DFT results

* B2 CoFe (space group Pm-3m): GGA-PBE volume 12 Å³/atom [experiment: volume = 11.66 Å³/atom (diffraction)]